First-principles data

| Crystal | Symmetry | System | experiment | Method | Remark | Result |
|---|---|---|---|---|---|---|
| Ga2LiPt | Fm-3m, No. 225 | - | volume 13.87 Å³/atom (diffraction) | DFT-LDA | - | mean atomic volume 13.7 Å3/atom |
| ordered Si0.375Ge0.625 | Pmm2, No. 25 | +1.5% biaxial strain in the (100) plane, other dimensions held | - | GFN1-xTB (tight binding) | - | theoretical E_gap 0.00 eV |
| AgScSe2 | I41/amd, No. 141 | -1% uniaxial strain along [110] | unstrained AgScSe2 (orthorhombic, AgErSe2 type, P212121): density 5.33 g/cm³ (X-ray density) | DFT (PBE) | - | a 5.468 Å; c lattice constant 12.15 Å; mass density 5.684 g/cc; nearest-neighbor distance averaged over all atoms 2.717 Å; d_min(Sc–first shell) 2.704 Å; longest Sc–X distance (X = first-shell neighbor) 2.754 Å |
| S10Sn4Ta | P-3m1, No. 164 | +1.6% uniaxial strain along [1-100] | - | rVV10 | - | electronic density of states near the Fermi level (within about 0.4 eV) 0.181 states/eV per atom; strain energy 2.040 meV atom⁻¹; longitudinal stress in uniaxial tension (+) or compression (−) 1.734 GPa |
| Ge6Mn4Ta3V3 | P-62m, No. 189 | - | - | DFT (PBE) | - | mean atomic volume 14.5 Å3/atom |
| AsGaNi2 | Pmc21, No. 26 | +2% biaxial strain in the (001) plane, other dimensions held | - | MACE-MPA-0 (machine-learned potential) | - | strain energy 6.858 meV atom⁻¹; average in-plane stress (tensile positive) 3.738 GPa |
| IrRu | P4/mmm, No. 123 | - | - | DFT (PBE) | - | electronic density of states near the Fermi level (within about 0.2 eV) 0.893 states/eV per atom; average vF 7.067 10⁵ m/s |
| N5Sb3 | Cmcm, No. 63 | -1.2% uniaxial strain along [001] | - | DFT (PBEsol) | - | theoretical E_gap 0.40 eV |
| C2HfSi | P3m1, No. 156 | P3m1 order with 12% unlike pairs | - | DFT (PBE) | doubtful: it includes the strain energy of another functional's geometry | energy per atom referenced to the P3m1-ordered phase with 25% unlike pairs -30.92 meV atom⁻¹ |
| ordered MoS1.75Se0.25 | P3m1, No. 156 | -1% biaxial strain in the (0001) plane | - | DFT-LDA | - | conduction-band effective mass 0.57 m_0 |
| HgPb | R-3m, No. 166 | - | - | MACE-MPA-0 (machine-learned potential) | - | mean atomic volume 28.9 Å3/atom |
| germanium nitride (Ge3N4) | I-43d, No. 220 | - | - | DFT-LDA | - | theoretical E_gap 1.59 eV |
| melonite (nickel ditelluride) | - | - | volume 22.94 Å³/atom (diffraction) | rev-vdW-DF2 | - | mean atomic volume 22.6 Å3/atom |
| O8ScSi2Ta | I-4m2, No. 119 | +0.75% biaxial strain in the (110) plane | - | DFT (PBEsol) | doubtful | hole eff. mass (directional harmonic avg.) 2.435 m_0 |
| CaF3Tl | Pm-3m, No. 221 | - | - | DFT-LDA | - | lowest zone-center optical phonon frequency (negative if imaginary) -68.67 cm⁻¹ |
| La2MnFeO6 | P4/mmm | - | - | CHGNet 0.3.0 (machine-learned potential) | - | mean atomic volume 12.3 Å3/atom |